According to EAM (force field), W [Fm-3m] has a cell volume per atom of 13.6 Å³ per atom. Experiment gives W (Im-3m) a volume of 15.85 Å³/atom (diffraction). According to DFT (PBEsol), B2PAs [P-4m2] has a Voigt–Reuss–Hill shear modulus of 143.8 GPa, an E_Hill of 329.4 GPa, a C11 of 362.4 GPa, a C12 of 26.09 GPa and a C13 of 77.17 GPa. According to PET-OMat-S (machine-learned potential), LaAsTe [Pnma, no. 62] (+2.4% (001) biaxial strain) has a cell volume per atom of 29.8 Å³ per atom. As measured, unstrained LaAsTe (Pnma) has a volume of 28.05 Å³/atom (153 K, diffraction). According to DFT (PBEsol), Mg4Ga2O7 [P63/mmc, no. 194] has a cell volume per atom of 11.2 Å³ per atom. According to DFT (PBEsol), HfZrTi2O8 [P2, no. 3] has a calculated Eg of 2.71 eV. According to DFT (PBEsol), FeGeSi [Fmmm, no. 69] has a total magnetic moment per atom of 0.00 μB/atom. According to rev-vdW-DF2, ZrPtS2Se2 [P-3m1, no. 164] has an E_f of -0.93 eV atom⁻¹. At the MACE-MPA-0 (machine-learned potential) level, ZrO2 [P42/nmc] (+2.4% uniaxial strain along [110]) shows an E_strain of 7.961 meV per atom and a uniaxial stress σ (positive in tension) of 9.021 GPa. According to RPBE+U, a two-dimensional (2D) nanosheet of NiO8Cl2 (ε_biax = +1% in plane) has an E_vac − E_VBM of 8.77 eV. At the DFT (PBE) level, La7Co4C9 [C2/m, no. 12] shows a largest atomic spin magnetic moment of 0.000 μ_B. According to DFT (PBE), GaBP2 [P-4m2] (on the lattice of AlBP2) (remark: doubtful) has a static dielectric constant κ of 12.0. According to SevenNet-l3i5 (machine-learned potential), NiCdZn2O4 [Cm, no. 8] has a cell volume per atom of 13.4 Å³ per atom. According to DFT (PBEsol), CoNiAl2 [Pm, no. 6] (+1.6% (001) biaxial strain) has a d_max from Co to its first coordination shell of 3.036 Å and a perpendicular strain ε⊥ along the (001) normal of -0.873 %. According to DFT (PBEsol), PdCo [R-3m, no. 166] (remark: not the ground state) has a cell volume per atom of 12.7 Å³ per atom. According to SCAN, silicon pyrophosphate (SiP2O7) [P63/m, no. 176] (initialized in the P63 phase) (remark: doubtful: it includes the strain energy of another functional's geometry) has an E_f of -2.60 eV atom⁻¹. At the PBE0 level, Mg2TiSiO6 [R3, no. 146] (+3% [0001] uniaxial strain, lateral dimensions fixed) (remark: doubtful: it includes the strain energy of another functional's geometry) shows an E_strain of 16.77 meV per atom.